{"formula": "CeAuIn", "sg": "F-43m", "xc": "DFT-r2SCAN", "V/N [Å³/atom]": 27.4, "experiment": "CeAuIn (P-62m): volume 24.27 Å³/atom (diffraction)"}
{"formula": "BiCl2F", "sg": "Cm", "xc": "vdW-DF-cx", "V/N [Å³/atom]": 24.9}
{"formula": "SrGaI5", "sg": "I-4", "xc": "DFT-HSE06", "V/N [Å³/atom]": 45.7}
{"formula": "Pb2Ge10Te11I2", "sg": "Cm", "xc": "r²SCAN+rVV10", "V/N [Å³/atom]": 29.3}
{"formula": "Mg3Pt2Be3", "sg": "R-3m", "xc": "DFT-r2SCAN", "V/N [Å³/atom]": 14.4}
{"formula": "RaCuP", "sg": "P6_3/mmc", "xc": "r²SCAN+rVV10", "V/N [Å³/atom]": 24.4}
{"formula": "SnB2O3F2", "sg": "P3", "xc": "r²SCAN+rVV10", "V/N [Å³/atom]": 10.3}
{"formula": "Zn2SbI", "sg": "P-4m2", "xc": "r²SCAN+rVV10", "V/N [Å³/atom]": 30.2}
{"formula": "LuY2BeB5", "sg": "Amm2", "xc": "DFT-r2SCAN", "V/N [Å³/atom]": 12.5}
{"formula": "RbZr3C2O2", "sg": "P3m1", "xc": "DFT-r2SCAN", "V/N [Å³/atom]": 14.2}
{"formula": "Ta3B4", "sg": "Immm", "xc": "DFT-r2SCAN", "V/N [Å³/atom]": 10.3, "experiment": "volume 10.30 Å³/atom (diffraction)"}
{"formula": "MgIr4Al3", "sg": "Im-3m", "xc": "DFT-r2SCAN", "V/N [Å³/atom]": 13.6}
{"formula": "Pd3IrTe4", "sg": "P-3m1", "xc": "DFT-r2SCAN", "V/N [Å³/atom]": 21.5}
{"formula": "α-aluminium arsenate", "xc": "r²SCAN+D4", "V/N [Å³/atom]": 13.4, "experiment": "volume 13.68 Å³/atom (diffraction)"}
{"formula": "Na2ZrBr6", "sg": "P-31m", "xc": "rev-vdW-DF2", "V/N [Å³/atom]": 30.8}
{"formula": "MgPd2Be", "sg": "P4/mmm", "xc": "DFT-r2SCAN", "V/N [Å³/atom]": 13.5}